First-principles data

Measurements on Sn (I41/amd) find a volume of 27.06 Å³/atom (298 K, diffraction).
Q: What does PET-OMAD-S (machine-learned potential) give for lonsdaleite-type tin?
A: The atomic volume is 35 A^3/atom.

In the lab, Te (P3121) shows a volume of 33.94 Å³/atom (diffraction).
Task: estimate the GGA-PBE result for trigonal tellurium in P3121.
Answer: atomic volume 35 A^3/atom

Q: What does GGA-PBEsol give for CaMgSiCO6 in R3?
A: The atomic volume is 11 A^3/atom.

Task: estimate the CHGNet 0.3.0 (machine-learned potential) result for zinc-blende aluminum phosphide in F-43m.
Answer: atomic volume 21 A^3/atom

Q: What does GGA-PBEsol give for Hf3Co2Si3 in Cmcm?
A: The atomic volume is 15 A^3/atom.

Q: What does PBE+D3(BJ) give for TaWTe4 in Cm?
A: The atomic volume is 25 A^3/atom.

Task: estimate the MACE-MPA-0 (machine-learned potential) result for ordered Al0.25In0.5Ga0.25Te0.5Se0.5 in C2.
Answer: atomic volume 31 A^3/atom

Task: estimate the rev-vdW-DF2 result for 3R-niobium disulfide.
Answer: atomic volume 19 A^3/atom

Task: estimate the PBE+D3(BJ) result for CuSnO2 in P4mm.
Answer: atomic volume 15 A^3/atom

Q: What does GGA-PBEsol give for Y3ScCu4 in Im-3m?
A: The atomic volume is 19 A^3/atom.

When VC (Fm-3m) is measured, the volume is 9.14 Å³/atom (diffraction).
Q: What does GGA-PBE give for VC in Immm?
A: The atomic volume is 9 A^3/atom.

Q: What does RPBE+D3 give for defect chalcopyrite CdAl2Te4?
A: The atomic volume is 33 A^3/atom.